Computed values

MnGa3 (P42/mnm) was studied in r²SCAN, where its growth of the moments for 1% more volume equals 2.66 %.

When CdS (F-43m) is measured, the formation enthalpy is -0.765 eV per atom (give or take 0.022, at 298 K, by oxide melt solution calorimetry). zincblende CdS (F-43m) was studied in HSEsol, where its energy of formation equals -0.8 eV per atom.